Simulation summary

Si: the Si(001) surface with 2 Cl and 1 O added, structure ee4f2c by our DFT code (PBEsol) → energy relative to the starting structure 0.12 eV
Hf₂Se in P6₃/mmc by r2SCAN meta-GGA → net spin moment 0.0 μ_B/atom
LaThCu4 in P6/mmm by r2SCAN meta-GGA → atomic volume 20 Å^3/atom
GaSe:Zn,Sn ([Zn] = 10^17.6 cm⁻³, [Sn] = 10^18.7 cm⁻³) grown at 350 °C with anion share 0.75 by our DFT code (r²SCAN) (remark: an upper limit) → log10 p (cm^-3) 0.0000
CsSiHSe in P2₁/m by r²SCAN+rVV10 → formation energy from the elements -0.7 eV/atom
TiN on 1.9 nm HfO2 and 0.7 nm SiO2, cap plane with 2 Zr, oxygen plane with 3 N, contact plane with 4 Mo by DFT (PBEsol) → interfacial separation energy 7.42 J/m^2
La₃AsS₃ in C2, Vac_{S}⁰ by r²SCAN+rVV10 → E_vac (most electronegative element) 4.44 eV, change in total supercell magnetisation on introducing a vacancy 0.00 Bohr magnetons
Li₈HgCd₃Cl₁₆ in P2/m by r²SCAN+rVV10 → calculated electronic band gap 3.3 eV
LuAuSi in P-6m2 by r²SCAN+rVV10 → net spin moment 0.0 μ_B/atom
(10-11)-oriented ThIr₃Sn₂ surface in P6/mmm by r²SCAN+rVV10 (remark: perhaps lowered by a distortion) → specific surface energy 1.1 J/m^2
Mo₂O₅Cl₂ in P-1 by r²SCAN+D4 → formation energy from the elements -1.8 eV/atom
Cu₃Mg₂SbO₆ in C2/m by r2SCAN meta-GGA → theoretical density 5.34 g/cc, energy above the lowest-energy combination of other phases -23 meV/atom, cohesive energy 4.59 eV/atom
ThSn₃N in P4/nmm, nonmagnetic calculation by r2SCAN meta-GGA → atomic volume 26 Å^3/atom
cadmium thiogallate (CdGa₂S₄) by DFT (PBEsol) → calculated electronic band gap 2.2 eV; vs expt.: band gap 3.44 eV (single crystal, photoelectric measurements)
NiAs-type MnAs by DFT (PBE) → calculated electronic band gap 0.0 eV; vs expt.: band gap 0 eV (a metal, no gap)
Cl–Si–O–Si–F dimer structure by VASP (PBE, half hole) → ΔBE(Si 2p, right atom) 1.84 eV